- Pt, film, in (111) orientation,, thickness ≈ 12 Å, Ni substituted for the outermost Pt: DFT-PBE work function Φ 4.83 eV
- Co2Al3 in C2/m, (100) surface, 7.4 Å film: DFT-PBE (remark: doubtful: it includes the strain energy of another functional's geometry) surface energy per unit area 1.04 J/m²
- lead cadmium telluride (PbCdTe2) in R-3m, No. 166: DFT-HSE06 (remark: doubtful: so small a gap may close between the k-points) calculated E_gap 0.08 eV
- ordered Ge0.8Si0.2 in C2/m, No. 12: DFT-r2SCAN calculated max. energy gap near EF 0.517 eV, calculated E_LUMO − E_HOMO 0.517 eV [expt.: Ge0.8Si0.2 (alloy, Fd-3m): band gap = 0.86 eV (single crystal)]
- CuS in P42/mmc: DFT-PBEsol lattice parameter a 3.431 Å, c-axis lattice parameter 5.937 Å
- ordered Hf0.4Ti0.6N in I4/mmm, No. 139, V_N⁰ (next to 5 Hf and 1 Ti), 50-atom supercell, referenced to the pure elements: DFT-PBEsol formation energy 3.27 eV
- TaWN2 in Pmm2, Sb substituting for Ta, 1 in 8: SevenNet-0 (machine-learned potential) substitution energy 3.72 eV
- scandium yttrium nitride (Sc2YN3) in I4/mmm, No. 139: DFT-PBE (remark: doubtful: it includes the strain energy of another functional's geometry) ΔEf -2.01 eV per atom
- ordered In0.5Ga0.5N in P3m1, No. 156: DFT-r2SCAN calculated max. energy gap near EF 0.322 eV, calculated E_LUMO − E_HOMO 0.322 eV [expt.: In0.5Ga0.5N (alloy, wurtzite, P63mc): band gap = 1.75 eV (film, 295 K, optical absorption)]
- ordered Ge0.5Si0.5O2 in P2/c, No. 13: DFT-r2SCAN calculated E_gap 3.54 eV
- c-BAs, (110) face, 11.8 Å thick film: DFT-PBE surface energy per unit area 1.44 J/m²
- Ga3Sb2P in Imm2, No. 44, (010) face, 18.7 Å thick film: PBE+D3(BJ) IP 4.46 eV
- ordered Cd0.5Zn0.5O in C222, No. 21: r²SCAN+D3(BJ)-ATM calculated E_gap 0.36 eV
- PdAuSn8 in C222, (100) surface, 9.9 Å film: PET-OMat-S (machine-learned potential) surface energy per unit area 0.54 J/m²
- lanthanum scandium germanide (La3ScGe3) in P-6m2, No. 187, (11-20) face, 7.0 Å thick film: DFT-r2SCAN near-Fermi-level density of states (DOS, window half-width ≈ 0.2 eV) 0.693 states/eV per atom
- orthorhombic Ag3Sn, (100) face, 12.2 Å thick film: r²SCAN+rVV10 near-Fermi-level density of states (DOS, window half-width ≈ 0.2 eV) 0.281 states/eV per atom